{"formula": "ReMoVSe5Te", "sg": "Cm, monoclinic", "case": "[010]–[100] shear strain: +5.4%", "xc": "HSE06+D3", "calculated smallest valence-to-conduction band gap at the same k-point [eV]": 1.354, "strain energy [meV atom⁻¹]": 5.266, "shear stress τ [GPa]": 1.491}
{"formula": "VMo8", "sg": "I4/mmm", "xc": "PET-OMat-S (machine-learned potential)", "E_form [eV per atom]": 0.0}
{"formula": "cadmium zirconium nitride (CdZr3N)", "sg": "Cmcm, orthorhombic", "xc": "r2SCAN+D3(BJ)-ATM", "density of states N(E) averaged over approximately EF ± 0.2 eV [states/eV per atom]": 0.549}
{"formula": "tetragonal CaTiO3", "sg": "I4/mcm", "case": "+1.5% uniaxial strain along [110]", "xc": "r²SCAN", "average volume per atom [A^3/atom]": 11, "experiment": "unstrained CaTiO3 (I4/mcm): volume 11.76 Å³/atom (298 K, diffraction)"}
{"formula": "Rb2CuAuCl2Br4", "sg": "I4/mmm", "xc": "HSE06", "E_form [eV per atom]": -1.1}
{"formula": "intermetallic CoAgNi6", "sg": "P2/m, monoclinic", "xc": "SevenNet-l3i5 (machine-learned potential)", "remark": "without LO-TO splitting", "highest Γ-point phonon frequency [1/cm]": 315}
{"formula": "hafnium zirconium titanium selenide (HfZrTiSe6)", "sg": "Cm, monoclinic", "case": "under uniaxial strain of +2% in the [100] direction", "xc": "r2SCAN+D3(BJ)", "calculated bandgap [eV]": 0.3}
{"formula": "ordered Zr0.25Ti0.75S2", "sg": "C2/m, monoclinic", "xc": "LDA", "remark": "doubtful: it includes the strain energy of another functional's geometry", "total energy with respect to the R-3m-ordered phase [meV atom⁻¹]": -0.295}
{"formula": "intermetallic Zr2TiZn3", "sg": "P4/mmm, tetragonal", "xc": "r²SCAN", "cell length a [Å]": 3.246, "unit-cell parameter c [Å]": 9.844, "mass density [g/cm³]": 6.828, "mean nearest-neighbour (NN) spacing [Å]": 2.787}
{"formula": "manganese cobalt boride (MnCo2B4)", "sg": "Immm, orthorhombic", "case": "uudd state", "xc": "HSE06", "calculated bandgap [eV]": 0.0}
{"formula": "Ru2N", "sg": "I41/amd", "xc": "LDA", "average volume per atom [A^3/atom]": 11}
{"formula": "strontium rhodium cobalt silicide (Sr2RhCoSi2)", "sg": "P-4m2, tetragonal", "case": "biaxially strained by +3.6% in the (001) plane, cell otherwise fixed", "xc": "r²SCAN", "remark": "doubtful", "strain energy [meV atom⁻¹]": 29.28}
{"formula": "Y6As2SbBi3", "sg": "C2/m", "xc": "r²SCAN", "shortest Sb–X distance (X in the first shell) [Å]": 3.057, "distance from Sb to its farthest first-shell neighbor [Å]": 3.092}
{"formula": "magnesium manganese selenide (MgMnSe2)", "sg": "P-4m2, tetragonal", "case": "biaxial ε∥ = -1%, (001) plane", "xc": "TASK", "harmonic mean of the directional hole effective masses [mₑ]": 0.529, "highest spin moment of any atom [μB]": 4.462}
{"formula": "Pd3Ag2Sn", "sg": "Cmmm", "xc": "PBEsol", "average volume per atom [A^3/atom]": 16}
{"formula": "Sc4AgNi2Hg", "sg": "R-3m", "xc": "HSE06", "density of states N(E) averaged over approximately EF ± 0.2 eV [states/eV per atom]": 0.523}